Computed values

## HfS2Se2Sn, 2D slab, +0.8% in-plane biaxial strain
DFT-PBE results
DOS within ~0.2 eV of E_F: 0.111 states/eV per atom
energy relative to the unstrained structure: 0.994 meV per atom
average in-plane stress (tensile positive): 0.561 N/m

## w-boron nitride, under biaxial strain of +1.5% in the (0001) plane
PBE+D3(BJ) results
lowest zone-centre optic mode frequency (negative when imaginary): 471.0 1/cm
mean clamped-ion dielectric constant: 4.629
experimental value: unstrained BN (F-43m): electronic permittivity = 4.5

## Cr2MoN4W in P3m1, no. 156, under biaxial strain of +0.8% in the (0001) plane
MS2 results
DOS within ~0.4 eV of E_F: 0.606 states/eV per atom

## beta-Si3N4 in P63/m, +1.5% biaxial strain in the (0001) plane
HSE06@PBE results
calculated band gap E_g: 5.8 eV
experimental value: unstrained Si3N4 (amorphous): band gap = 5.0 eV (298 K)

## WMoTe4 in Cm, at 3 GPa
PBE+D3(BJ) results
mean atomic volume: 23 Å³ per atom

## magnesium metasilicate in Cm, no. 8
MACE-MPA-0 (machine-learned potential) results
formation energy: -2.6 eV atom⁻¹
experimental value: MgSiO3 (I): formation enthalpy = -1548.9 kJ/mol, or -3.2107 eV/atom (298.15 K, HF solution calorimetry)

## theta-tantalum nitride in P-6m2, no. 187, +2.4% strain applied along the [1-100] axis
MACE-MPA-0 (machine-learned potential) results
remark: without LO-TO splitting
highest optical phonon frequency at Γ: 430 1/cm

## hematite (ferric oxide), magnetic moments reversed on every other (10-10) plane
LAK results
largest on-site spin moment: 4.044 μB
experimental value: Fe2O3 (α, corundum, R-3c): ordered moment = 5 μB (for Fe)